Calculated properties

With r²SCAN, we obtain for CaMg₃O₁₂ [No. 5] a volume of 10.0 A^3/atom.
With r²SCAN, we obtain for Zr₆TiVN₂ [No. 8] a volume of 18.0 A^3/atom.
Calculations on Rb3Mn2Br7 [I4/mmm] with PBEsol (remark: not the ground state) yield a volume of 31.6 A^3/atom.
Calculations on Ti₂Co₃Pt₃ [No. 166] with optB88-vdW yield a volume of 13.7 A^3/atom.
With r²SCAN, we obtain for Zn4As7P [P1] a volume of 22.9 A^3/atom.
With HSE06+D3, we obtain for Hf₂S₃Se [No. 6] a volume of 23.5 A^3/atom.
With PBEsol, we obtain for Mg₄ScZn₅ [No. 123] a volume of 17.3 A^3/atom.
Calculations on Hf₂Ge [No. 140] with SevenNet-0 (machine-learned potential) yield a volume of 19.5 A^3/atom.
In experiments on Ag2GeS3 (Cmc21), the volume is 22.06 Å³/atom (diffraction). With HSE06, we obtain for Ag₂GeS₃ [No. 9] a volume of 22.5 A^3/atom.
With PBEsol, we obtain for CdZn3STe3 [Pmm2] a volume of 27.0 A^3/atom.
Calculations on Pd₂Te₃ [No. 166] with PBEsol yield a volume of 23.1 A^3/atom.
With PBEsol, we obtain for Zn₂Sn₂As₂PSb [No. 1] a volume of 25.7 A^3/atom.